{"formula": "CsAlO2", "sg": "Fd-3m", "xc": "r²SCAN", "remark": "without LO-TO splitting", "highest phonon wavenumber at q = 0 (without LO–TO splitting) [cm^-1]": 902}
{"formula": "CuGeF5", "sg": "Immm", "xc": "r²SCAN", "remark": "has imaginary modes; without LO-TO splitting", "highest phonon wavenumber at q = 0 (without LO–TO splitting) [cm^-1]": 630}
{"formula": "CaZn(CO3)2", "sg": "R-3", "xc": "r²SCAN", "remark": "without LO-TO splitting", "highest phonon wavenumber at q = 0 (without LO–TO splitting) [cm^-1]": 1425}
{"formula": "ordered CdSe0.2S0.8", "sg": "R3m", "xc": "r2SCAN+rVV10", "remark": "without LO-TO splitting", "highest phonon wavenumber at q = 0 (without LO–TO splitting) [cm^-1]": 299}
{"formula": "Zn2NiV3O8", "sg": "C2", "xc": "r2SCAN+U", "remark": "without LO-TO splitting", "highest phonon wavenumber at q = 0 (without LO–TO splitting) [cm^-1]": 690}
{"formula": "Ca2ZrF8", "sg": "I-42m", "xc": "r²SCAN", "remark": "has imaginary modes; without LO-TO splitting", "highest phonon wavenumber at q = 0 (without LO–TO splitting) [cm^-1]": 595}
{"formula": "Mg2VN3", "sg": "C2/c", "xc": "r²SCAN", "remark": "has imaginary modes; without LO-TO splitting", "highest phonon wavenumber at q = 0 (without LO–TO splitting) [cm^-1]": 815}
{"formula": "Sc3SiSe2", "sg": "C2/c", "xc": "r²SCAN", "remark": "without LO-TO splitting", "highest phonon wavenumber at q = 0 (without LO–TO splitting) [cm^-1]": 351}
{"formula": "orthorhombic antiperovskite Sr3SiO", "xc": "r2SCAN+rVV10", "remark": "without LO-TO splitting", "highest phonon wavenumber at q = 0 (without LO–TO splitting) [cm^-1]": 374}
{"formula": "Cd(H2PO4)2·2H2O", "sg": "P2_1/c", "xc": "r2SCAN+rVV10", "remark": "without LO-TO splitting", "highest phonon wavenumber at q = 0 (without LO–TO splitting) [cm^-1]": 3373}
{"formula": "Mg6Ge2Si", "sg": "Immm", "xc": "r²SCAN", "remark": "without LO-TO splitting", "highest phonon wavenumber at q = 0 (without LO–TO splitting) [cm^-1]": 317}
{"formula": "YRu2Ge2", "sg": "I4/mmm", "xc": "r²SCAN", "remark": "without LO-TO splitting", "highest phonon wavenumber at q = 0 (without LO–TO splitting) [cm^-1]": 294}
{"formula": "K2CuAs", "sg": "Cmcm", "xc": "r2SCAN+rVV10", "remark": "without LO-TO splitting", "highest phonon wavenumber at q = 0 (without LO–TO splitting) [cm^-1]": 283}
{"formula": "SI2O6", "sg": "C2/c", "xc": "r2SCAN+rVV10", "remark": "without LO-TO splitting", "highest phonon wavenumber at q = 0 (without LO–TO splitting) [cm^-1]": 1087}
{"formula": "Ga2Se2S", "sg": "I4_1md", "xc": "r2SCAN+rVV10", "remark": "without LO-TO splitting", "highest phonon wavenumber at q = 0 (without LO–TO splitting) [cm^-1]": 380}
{"formula": "BaCaGeS4", "sg": "P2_1/m", "xc": "r2SCAN+rVV10", "remark": "has imaginary modes; without LO-TO splitting", "highest phonon wavenumber at q = 0 (without LO–TO splitting) [cm^-1]": 431}
{"formula": "CuInSe2", "sg": "P-4m2", "xc": "r2SCAN+rVV10", "remark": "without LO-TO splitting", "highest phonon wavenumber at q = 0 (without LO–TO splitting) [cm^-1]": 212, "lab value": "CuInSe2 (I-42d): highest zone-centre phonon = 212 cm⁻¹ (unpolarised far-infrared reflectivity)"}
{"formula": "CuFeCr4Se4S4", "sg": "F-43m", "xc": "r²SCAN", "remark": "without LO-TO splitting", "highest phonon wavenumber at q = 0 (without LO–TO splitting) [cm^-1]": 350}
{"formula": "KClO3 phase II", "sg": "R3m", "xc": "r²SCAN", "remark": "without LO-TO splitting", "highest phonon wavenumber at q = 0 (without LO–TO splitting) [cm^-1]": 945, "lab value": "KClO3 (P21/m): highest zone-centre phonon = 982 cm⁻¹ (Raman)"}
{"formula": "Ba2AgO2F", "sg": "R-3m", "xc": "r²SCAN", "remark": "without LO-TO splitting", "highest phonon wavenumber at q = 0 (without LO–TO splitting) [cm^-1]": 535}
{"formula": "Hg2PCl2", "sg": "C2/m", "xc": "r2SCAN+rVV10", "remark": "without LO-TO splitting", "highest phonon wavenumber at q = 0 (without LO–TO splitting) [cm^-1]": 477}
{"formula": "SrLaAgS3", "sg": "Cmcm", "xc": "r2SCAN+rVV10", "remark": "has imaginary modes; without LO-TO splitting", "highest phonon wavenumber at q = 0 (without LO–TO splitting) [cm^-1]": 280}
{"formula": "ZrTe3", "sg": "P2_1/m", "xc": "r2SCAN+rVV10", "remark": "without LO-TO splitting", "highest phonon wavenumber at q = 0 (without LO–TO splitting) [cm^-1]": 213, "lab value": "highest zone-centre phonon = 215 cm⁻¹ (monoclinic ZrTe3, 300 K, confocal Raman)"}
{"formula": "ordered Sn0.5Ge0.5Te", "sg": "R3m", "xc": "r2SCAN+rVV10", "remark": "without LO-TO splitting", "highest phonon wavenumber at q = 0 (without LO–TO splitting) [cm^-1]": 185}